AM05 predicts that Sr2Ca2Bi2S [I4/mmm] (remark: without LO-TO splitting) has a top optical phonon of 386 cm-1.

PET-OMAD-S+D3(BJ) (machine-learned potential) gives LiZnSbO4 [I-4] (remark: without LO-TO splitting) a top optical phonon of 712 cm-1.

hybrid DFT (HSE06) gives Al2B2NAs3 [Cm] a theoretical band gap of 0.4 eV.

hybrid DFT (HSE06) predicts that Mg2Cd2Hg2TeS5 [C2] (-3% [010] uniaxial strain) has a longest distance from Cd to its first shell of neighbours of 2.573 Å and a mean transverse strain of 1.217 %.

hybrid DFT (HSE06) gives ordered Rb0.5Na0.5MgAs [P4mm] a theoretical band gap of 1.4 eV.

DFT (PBEsol) gives Cd2GeSiSb4 [I-4] (at 3 GPa) a volume of 29 Å³/atom.

optB86b-vdW+U predicts that CaMnF6 [R-3] (-1.5% [0001] uniaxial strain) has a net moment of 0.4 μB/atom.

DFT (PBEsol) gives KBrCl2 [R-3m] a theoretical band gap of 2.4 eV.

WC predicts that Co5Pd [P-3m1] has a net moment of 1.5 μB/atom.

DFT (r2SCAN) gives ordered Cd0.5Mg0.5S [R3m] a volume of 24 Å³/atom.

optB86b-vdW gives Ru2RhCo [P2/m] (same cell size and shape as Ru2RhPt) a net moment of 0.2 μB/atom.

MACE-MPA-0 (machine-learned potential) gives TaRh3 [P63/mmc] a volume of 15 Å³/atom. Experiment gives TaRh3 (Pm-3m) a volume of 14.38 Å³/atom (diffraction).

MS0 gives Ba3CaS4 [Cmmm] an energy of formation of -2.3 eV/atom.

GW (G0W0@r2SCAN) predicts that ZnGa2Se4 [P-42m] has a theoretical band gap of 2.5 eV. Experiment gives ZnGa2Se4 (phase not stated) a band gap of 2.2 eV (298 K, approximate; structure uncertain).

mBEEF predicts that Nb4Au [C2/m] has a volume of 17 Å³/atom.

hybrid DFT (HSE06) gives Na2LiTaS4 [P-42m] (+1% [100] uniaxial strain) a theoretical band gap of 4.2 eV.

DFT (PBEsol) gives Y2C3N6 [C2/m] (remark: without LO-TO splitting) a top optical phonon of 2081 cm-1.

TASK gives LiAgIn2S4 [I-4] a hole mass (harmonic mean over directions) of 0.701 m_e.

hybrid DFT (HSE06) predicts that bct Si [I4/mmm] (pressure: 6 GPa) has a theoretical smallest direct gap of 0.795 eV. As measured, Si (diamond, Fd-3m) at ambient pressure has a smallest direct gap of 3.35 eV (0 K, at zone centre).

hybrid DFT (HSE06) predicts that Pb3MgSe2Te2 [R3m] has a theoretical smallest direct gap of 1.093 eV.

r2SCAN+SOC predicts that In2GaBSb2P2 [Pmm2] has an energy of formation of 0.0 eV/atom.

DFT (r2SCAN) gives ordered Mg0.75Hg0.25Te [P-43m] a transverse speed of sound in a polycrystal of 1.693 km/s and an elastic Debye temperature of 174.5 K.

MACE-MPA-0 (machine-learned potential) gives Cu2In2Sb [P-3m1] a shear modulus (Hill average) of 9.62 GPa, a Young's modulus (Hill average) of 27.24 GPa, an elastic constant C11 of 66.60 GPa, an elastic constant C12 of 49.07 GPa, an elastic constant C13 of 47.00 GPa and an elastic constant C33 of 66.12 GPa.

hybrid DFT (HSE06) gives Ti4Rh [R-3m] a theoretical band gap of 0.0 eV.